Compound, Symmetry, System, Method, Remark, Result, observed
Zr-Al compound ZrAl2, "Fd-3m, #227", -, r²SCAN, -, atomic volume 18 Å³/atom, -
K3BiF6, R3, temperature: 300, "PET-OMAD, anharmonic (SCPH) (on a structure that the potential relaxed and DFT didn't)", -, "lowest static phonon frequency in the supercell at 300 K (SCPH, machine-learned potential) 25 cm^-1; static ω of the softest cell-doubling phonon (T = 300 K, SCPH, ML potential) 33 cm^-1; static frequency of the lowest Γ-point optical phonon, if polar, at 300 K from SCPH with a machine-learned potential 79 cm^-1; anharmonicity measure σ^A at 300 K (SCPH, MLIP) 0.37; vibrational free energy at 300 K from SCPH with a machine-learned potential -26.9 meV per atom; lowest temperature of dynamical stability from SCPH with an MLIP 0.0 K", -
NiAs-type TiS, -, -, "phonons alone in r2SCAN, at 300 K", -, electron mean free path λ at 300 K (r2SCAN) 3.6 nm, -
NaAlF4, P21/c, -, r²SCAN, -, mass density 3.06 g/cc; E_hull (compound itself excluded from the hull) 11 meV per atom; atomization energy per atom 4.97 eV per atom, -
Ca-Ni-Al compound CaNi2Al2, "I4/mmm, #139", -, GGA-PBEsol, -, atomic volume 16 Å³/atom, -
IrTe2, P-3m1, -, r2SCAN+rVV10, -, E_exf per unit area 47.4 meV Å⁻²; exfoliation energy per unit area without the van der Waals term 27.0 meV Å⁻², -
tantalum ruthenium silicide (TaRuSi), "Pnma, #62", -, r²SCAN, -, atomic volume 15 Å³/atom, -
sodium yttrium fluoride (NaYF4), "P4/mmm, #123", -, "a learned potential, on a structure that the potential relaxed and DFT didn't", -, "volume after relaxation with a machine-learning interatomic potential instead of DFT 12.91 Å³/atom; formation energy from a machine-learning potential on its own relaxed structure without DFT relaxation -4.005 eV per atom; ΔE_MLIP vs. competing phases (MLIP-relaxed, not DFT-relaxed) 15 meV per atom", "NaYF4 (alloy, P-6): formation enthalpy -2311 kJ/mol (298 K, oxide melt solution calorimetry)"
Na2RbB3O6, "C2/c, #15", -, r²SCAN, -, atomic volume 13 Å³/atom, -
B2SO6, "Ibam, #72", -, r2SCAN+rVV10, without LO-TO splitting, top zone-centre optical mode 1333 cm^-1, -
TaSeS, "R3m, #160", -, rev-vdW-DF2, -, atomic volume 21 Å³/atom, -
Ti2B2C, "R-3m, #166", -, GGA-PBEsol, -, "phonon-limited resistivity along the most conductive direction at 300 K 5.98 μΩ·cm; maximum-to-minimum directional resistivity ratio 1.03; square-wire resistivity ρ (w = 8 nm, T = 300 K) 37.1 μΩ·cm", -